## Ni₂NbO₅ (P1, no. 1)
r2SCAN+U results
volume: 10 Å^3/atom

## Ti₄RuGe (F4̄3m, no. 216)
r2SCAN results
magnetic moment per atom: 0.0 Bohr magnetons per atom

## CuH (P63mc)
the relaxation of a second structure type (r2SCAN) results
uncorrected DFT energy gap in the rock-salt (B1) phase: 0.00 eV

## MnFe₄N₅ (I4/m, no. 87)
r2SCAN results
magnetic moment per atom: 0.0 Bohr magnetons per atom

## CoCu₇ (Fm3̄m, no. 225), (311) surface
r2SCAN results
γ_surf: 1.9 J/m²

## Co(H₂PO₂)Cl·H₂O (Pbca, no. 61)
r2SCAN+U+rVV10 results
volumetric mass density: 2.64 g/cm³
formation energy with respect to competing phases: 15 meV per atom

## Tl₂MoO₆ (P321, no. 150)
r2SCAN results
volumetric mass density: 8.38 g/cm³
formation energy with respect to competing phases: 61 meV per atom
atomization energy per atom: 4.28 eV/atom

## In12P10S3 (R3), light: lamp, lifetime: 1, gap: G0W0, bands: semilocal
AMSET (on r2SCAN's bands) results
electron mobility in the cell: 1062.1 cm² V⁻¹ s⁻¹
hole mobility in the cell: 82.6 cm² V⁻¹ s⁻¹

## YRhZnSi (Pna2₁, no. 33)
r2SCAN results
magnetic moment per atom: 0.0 Bohr magnetons per atom

## Tl5Gd3O12 (P-3m1)
r2SCAN results
volume: 15 Å^3/atom

## Cu2VO5 (C2/c)
r2SCAN results
volumetric mass density: 4.17 g/cm³
formation energy with respect to competing phases: 75 meV per atom
atomization energy per atom: 4.75 eV/atom

## lithium tetrachloroaluminate (P2₁/c, no. 14)
r2SCAN0 results
volume: 25 Å^3/atom
experiment: volume 24.63 Å³/atom (diffraction)

## Mo₃As₅ (C2/m, no. 12)
r2SCAN+rVV10 results
enthalpy of formation: -0.3 eV/atom

## ZnMn₂WO₆ (R3, no. 146)
r2SCAN+U+rVV10 results
enthalpy of formation: -2.0 eV/atom

## Cr₃PoTe₃ (Cm, no. 8)
r2SCAN with spin-orbit coupling, self-consistent results
magnetic anisotropy constant K (r²SCAN, self-consistent): 1.11 MJ/m³
magnetocrystalline anisotropy energy (MAE) per magnetic atom from self-consistent r²SCAN calculations: 0.413 meV

## Ni2TeS (P4/nmm)
r2SCAN+rVV10 results
maximum local magnetic moment: 0.70 μ_B
μ0M: 0.00 T
abs((N_↑ − N_↓)/(N_↑ + N_↓)) at EF: 0.00 %
min(E_non-FM) − EFM: -20 meV per magnetic atom

## Ta7BiP (Amm2)
r2SCAN+rVV10 results
magnetic moment per atom: 0.0 Bohr magnetons per atom

## Ti₁₁B₁₈C₂ (P6̄m2, no. 187)
r2SCAN results
G-modulus: 255.9 GPa
Young's modulus: 577 GPa

## Ba₃Tc₂O₇ (I4/mmm, no. 139)
r2SCAN results
maximum local magnetic moment: 1.52 μ_B
μ0M: 0.00 T
min(E_non-FM) − EFM: -333 meV per magnetic atom

## Mn₂VO₅ (C2/c, no. 15)
r2SCAN+U results
largest altermagnetic band splitting: 0.27 eV
avg. altermagnetic splitting ΔE_avg: 0.081 eV
stabilization energy of the best altermagnetic state over the best non-altermagnetic state: 3.3 meV per magnetic atom

## Cu₃MoO₃ (P1̄, no. 2)
r2SCAN results
volumetric mass density: 6.25 g/cm³
formation energy with respect to competing phases: 42 meV per atom
atomization energy per atom: 4.84 eV/atom
DOS at EF: 0.18 per eV per atom

## MnPt₂ (I4₁/amd, no. 141)
r2SCAN results
enthalpy of formation: -0.6 eV/atom

## NiIrO₄ (P4̄2₁m, no. 113)
r2SCAN+U results
volume: 10 Å^3/atom

## NiIr (P4/mmm)
r2SCAN results
magnetization μ_0M (r2SCAN): 0.00 T

## fluorite-type lead dioxide
r2SCAN+rVV10 results
enthalpy of formation: -0.9 eV/atom
experiment: PbO2 (tetragonal, P42/mnm): formation enthalpy -277.4 kJ/mol (298 K)

## Heusler Co2MnGa (Fm-3m)
r2SCAN results
enthalpy of formation: -0.2 eV/atom
experiment: formation enthalpy -120 kJ/mol (powder, 298 K, high-temperature direct synthesis calorimetry)

## Sc₂TiSnO₆ (P6₃/mcm, no. 193)
r2SCAN+rVV10 results
volumetric mass density: 3.98 g/cm³
formation energy with respect to competing phases: 241 meV per atom
atomization energy per atom: 6.41 eV/atom

## NbCoC (P4/mmm, no. 123)
r2SCAN results
enthalpy of formation: -0.2 eV/atom

## Lu2NiO4 (Pbam)
r2SCAN+U results
enthalpy of formation: -3.0 eV/atom

## terbium trihydride (Pmmn, no. 59)
HSE06 results
remark: 4f levels left out
theoretical minimum direct energy gap: 1.84 eV

## Cd₃MnFe₇GaS₁₆ (C2, no. 5)
r2SCAN results
magnetic moment per atom: 0.0 Bohr magnetons per atom

## SiOF₂ (Pnma, no. 62)
r2SCAN+rVV10 results
enthalpy of formation: -3.3 eV/atom